Task: estimate the DFT-HSE06 result for akimotoite (MgSiO3) in R-3.
Answer: volume 8.7 Å³/atom
Measurements on MgSiO3 (R-3) find a volume of 8.75 Å³/atom (diffraction).

Task: estimate the r2SCAN+rVV10 result for perovskite HoScO3.
Answer: density 7.14 g/cm³ and energy above competing phases 7 meV/atom

Q: What does r2SCAN+rVV10 give for SnTe2 in P-3m1?
A: The exfoliation energy is 18.9 meV/Å² and the exfoliation energy without the dispersion term is 4.64 meV/Å².

Task: estimate the r2SCAN+rVV10 result for LiNpSb2 in P4/nmm.
Answer: volume 24.9 Å³/atom

Q: What does DFT-r2SCAN give for Ni2GeO4 in Fd-3m?
A: The calculated band gap is 2.36 eV.

Task: estimate the DFT-r2SCAN result for Co4Ni3 in R-3m.
Answer: magnetic moment 1.33 μB/atom

Task: estimate the r2SCAN+rVV10 result for ZnSnSb2 in I-42d.
Answer: bulk modulus 50 GPa
Experiment gives ZnSnSb2 (I-42d) a bulk modulus of 52.6 GPa (polycrystal, from pulse-echo speeds of sound extrapolated to zero porosity).

Task: estimate the HSE06, as a correction to r2SCAN+rVV10 result for the (111) surface of BaTeS3 in Pnma.
Answer: ionisation energy by HSE06 6.22 eV and electron affinity by HSE06 3.54 eV

Task: estimate the DFT-r2SCAN result for Y6Ni2Pt in Immm.
Answer: formation energy -0.47 eV/atom

Task: estimate the DFT-r2SCAN result for a (101) slab of MgPtIn in Pnma.
Answer: work function 4.04 eV

Task: estimate the the study of a defect (r2SCAN, against HSE06's band edges, with one trapped carrier's self-interaction removed) result for the Li interstitial in ZrSi2O6 in C2/c.
Answer: defect's formation energy in mid-gap, under the growth that favours it -0.98 eV and interstitial's formation energy in mid-gap, from its element -2.40 eV

Q: What does DFT-r2SCAN give for NdRh3Sb2 in C2/m?
A: The formation energy is -0.80 eV/atom.

Q: What does DFT-r2SCAN give for Eu2SiN3 in Cmce?
A: The formation energy is -1.43 eV/atom.

Task: estimate the r2SCAN, against HSE06's band edges result for interstitial Zn in Be2Sn2AsP3 in C2.
Answer: defect's donor level, below the conduction-band bottom 0.44 eV and defect's deepest level, from the nearer band edge 0.58 eV

Task: estimate the DFT-r2SCAN result for YNb2O6 in C2/m.
Answer: bulk modulus 135 GPa

Task: estimate the r2SCAN+rVV10 result for Rb2SrBr4 in Pbam.
Answer: volume 38.4 Å³/atom

Task: estimate the DFT-r2SCAN result for GdCoGa2 in Cmcm.
Answer: density 8.49 g/cm³, energy above competing phases 87 meV/atom, cohesive energy 4.08 eV/atom and states at Fermi level 0.66 per eV per atom

Task: estimate the DFT-PBEsol result for Cu3Si in P63/mmc.
Answer: density 7.86 g/cm³, energy above competing phases 11 meV/atom and states at Fermi level 0.26 per eV per atom

Q: What does DFT (LDA) give for Zr3O in R32?
A: The density is 7.08 g/cm³, the energy above competing phases is -12 meV/atom and the states at Fermi level is 0.46 per eV per atom.

Q: What does DFT-r2SCAN give for a (01-1) slab of Ca7CrV8O16 in P1?
A: The surface energy is 0.99 J/m2.

Task: estimate the DFT-r2SCAN result for antiperovskite Sc3SnC.
Answer: volume 18.5 Å³/atom

Task: estimate the DFT-r2SCAN result for a (010) slab of M-type LuTaO4.
Answer: surface energy 0.79 J/m2

Q: What does DFT-PBEsol give for a (001) slab of Pd6B in C2/c?
A: The work function is 5.17 eV.

Q: What does DFT-HSE06 give for MgCd4S5 in P3m1?
A: The calculated least direct gap is 2.33 eV and the calculated band gap with spin-orbit coupling is 2.31 eV.

Q: What does DFT-r2SCAN give for the (100) surface of BiIrSe in P213?
A: The surface energy is 0.97 J/m2.

Task: estimate the DFT-r2SCAN result for a (10-11) slab of HfZr3 in P63/mmc.
Answer: surface energy 1.92 J/m2

Task: estimate the DFT-r2SCAN result for Sr3(BO3)2 in C2/m.
Answer: magnetic moment 0.00 μB/atom

Task: estimate the DFT-r2SCAN result for Hf24MnGe15 in Imm2.
Answer: magnetic moment 0.07 μB/atom

Q: What does DFT-r2SCAN give for the Co interstitial in Zr5N2 in C2/c?
A: The binding energy of one added Co atom is -0.92 eV, the volume that one added Co atom takes up is 11.1 Å³ and the change of the cell's net moment with one Co atom added is 0.00 μB.

Task: estimate the DFT-r2SCAN result for Mn2VGe in F-43m.
Answer: density 6.76 g/cm³, energy above competing phases 53 meV/atom, cohesive energy 3.95 eV/atom and states at Fermi level 0.20 per eV per atom

Task: estimate the DFT-HSE06 result for SmZnPO in R-3m (remark: 4f levels left out).
Answer: calculated least direct gap 2.19 eV and calculated band gap with spin-orbit coupling 1.99 eV

Q: What does r2SCANh give for Sr23LuSn4O32 in Cmmm?
A: The formation energy is -2.79 eV/atom.